Computed values

According to CHGNet 0.3.0+D3(BJ) (machine-learned potential), NbTaO₅ (Pm, monoclinic) (+0.75% uniaxial strain parallel to [001]) has a volume of 14.1 Å³ per atom.
According to DFT-PBEsol, pseudobrookite-type Ti₂MgO₅ (under 9 GPa) has a volume of 10.7 Å³ per atom. Experiment gives Ti2MgO5 (Cmcm) at ambient pressure a volume of 11.37 Å³/atom (diffraction).
According to DFT-r2SCAN, antifluorite Rb₂S has a volume of 38.9 Å³ per atom. In experiments on it, the volume is 37.31 Å³/atom (diffraction).
At the DFT-PBEsol level, MgNa₂GeO₄ (C2/m, monoclinic) (+3% isotropic strain within the (001) plane) shows an energy relative to the unstrained cell of 12.82 meV/atom and a mean in-plane stress, positive in tension of 6.524 GPa.
At the DFT-r2SCAN level, W₂ZrN₃ (Immm, orthorhombic) shows a density of states within about 0.2 eV of the Fermi level of 0.444 states/eV per atom.
According to MACE-MPA-0 (machine-learned potential), PbGe₂C (R3m, rhombohedral) has a bulk modulus of 55 GPa.
At the PBE+D3(BJ) level, WMoS2Se2 (P3m1) (+4.5% biaxial strain in the (0001) plane) (remark: without LO-TO splitting) shows a highest zone-center phonon frequency of 417 cm⁻¹.
At the SevenNet-l3i5 (machine-learned potential) level, ScLuSi₂O₇ (C2, monoclinic) (-0.75% uniaxial strain parallel to [100]) shows a volume of 12.2 Å³ per atom.
At the DFT-PBE level, CdCO (I2₁2₁2₁, orthorhombic) (+3% (001) biaxial strain, out-of-plane dimension fixed) shows an energy relative to the unstrained cell of 5.255 meV/atom and a mean in-plane stress, positive in tension of 1.518 GPa.
According to DFT-PBEsol, AgScO₃ (Pm-3m, cubic) has a formation energy of -0.89 eV per atom.
At the PBEsol+D3 level, BiAgLi₂ (Cmcm, orthorhombic) shows a calculated band gap of 0.00 eV.
At the DFT-r2SCAN level, CdPb₂SeTe₂ (I4mm, tetragonal) shows a volume of 30.9 Å³ per atom.
According to DFT-PBE, α-cristobalite SiO₂ (P4₁2₁2, tetragonal) has an energy relative to the P3221 structure of -6.25 meV/atom.
At the WC level, Ta (Im-3m) shows a density of states within about 0.2 eV of the Fermi level of 1.314 states/eV per atom and a mean Fermi velocity of 6.111 10⁵ m/s.
According to DFT-r2SCAN, NaCrNbO5 (C2/c) has a net magnetic moment of 0.25 μB per atom.
According to PBE+D3(BJ), ReMoS₂Te₂ (Pm, monoclinic) (under 2 GPa) (remark: doubtful: the average over energy may be far from the value at the Fermi level itself, and can even change the other way) has a density of states within about 0.4 eV of the Fermi level of 0.226 states/eV per atom.